How well do first-principles methods describe Tb2Al3Si2 (C2/m)?

Volume
- calculated, r²SCAN: 19.08 Å³/atom
- experiment: 19.12 Å³/atom (diffraction)